DFT results

We ran DFT-HSE06 on Ir2Ni (space group Cmcm) and found that its volume is 12.9 Å³/atom.
When Ba2RuFeO6 (space group Fm-3m) (-1.5% uniaxial strain along [111]) is calculated with DFT-r2SCAN, the volume is 12.9 Å³/atom.
When RbCuMgS2 (space group Cmme) is calculated with DFT-r2SCAN, the volume is 24.3 Å³/atom.
In the lab, Ag (Fm-3m) shows a volume of 17.06 Å³/atom (diffraction). When body-centered cubic Ag is calculated with DFT (LDA), the volume is 16.1 Å³/atom.
When Zn2MgSi2O7 (space group P-421m) is calculated with SevenNet-0 (machine-learned potential), the volume is 12.3 Å³/atom.
We ran DFT-r2SCAN on WNi2 (space group Cmcm) and found that its volume is 12.2 Å³/atom.
When VFe5 (space group Cmmm) is calculated with DFT-r2SCAN (remark: doubtful), the volume is 11.9 Å³/atom.
We ran DFT-PBEsol on ordered Cd0.4Hg0.6S0.4Te0.6 (space group Imm2) (at 4.5 GPa) and found that its volume is 23.0 Å³/atom.
When WMo2 (space group P-1) (at 15 GPa) is calculated with EAM (force field), the volume is 15.1 Å³/atom.
When Cu2MnHfS4 (space group I-42m) (+2% biaxial strain in the (010) plane) is calculated with PET-OMat-S (machine-learned potential), the volume is 20.7 Å³/atom.
We ran DFT-HSE06 on Cu2SiS2Te (space group Imm2) and found that its volume is 20.6 Å³/atom.
We ran DFT-PBEsol on Ag3CuSe2 (space group R32) and found that its volume is 20.3 Å³/atom.
When CuGaSnSe4 (space group I-4) (+1% biaxial strain in the (001) plane) is calculated with DFT-r2SCAN, the volume is 25.4 Å³/atom.
As measured, unstrained BiNbO4 (P-1) has a volume of 13.55 Å³/atom (diffraction). When BiNbO4 (space group Cmc21) (+1% uniaxial strain along [100]) is calculated with DFT-r2SCAN, the volume is 13.9 Å³/atom.
When WSi4C5 (space group P3m1) is calculated with GFN1-xTB (tight binding), the volume is 11.8 Å³/atom.
We ran DFT-r2SCAN on Ta6MoW4Co (space group Imm2) and found that its volume is 16.4 Å³/atom.
We ran PBEsol+D3(BJ) on SiH2Br2 (space group C2/c) (at 2 GPa) (remark: doubtful: it relaxed to a cell whose proportions differ from the given one's by over 8%) and found that its volume is 16.8 Å³/atom.
When SiNiGe (space group Pnma) is calculated with DFT-r2SCAN, the volume is 14.3 Å³/atom.
When TaIrCoZn (space group F-43m) is calculated with rMS-RPBEl, the volume is 14.0 Å³/atom.
We ran DFT-PBEsol on Zr2V2C3 (space group R3m) and found that its volume is 12.0 Å³/atom.
When Hf2CoGe (space group P2_1/m) is calculated with DFT-r2SCAN, the volume is 17.2 Å³/atom.
When Mg3Cu4In (space group I4/mmm) is calculated with DFT-r2SCAN, the volume is 15.4 Å³/atom.
We ran EAM (force field) on CoPt4Ni8 (space group C2/m) and found that its volume is 11.8 Å³/atom.
We ran DFT-PBEsol on ordered Pb2SnSe2.5Te0.5 (space group P3m1) (at 4 GPa) and found that its volume is 26.6 Å³/atom.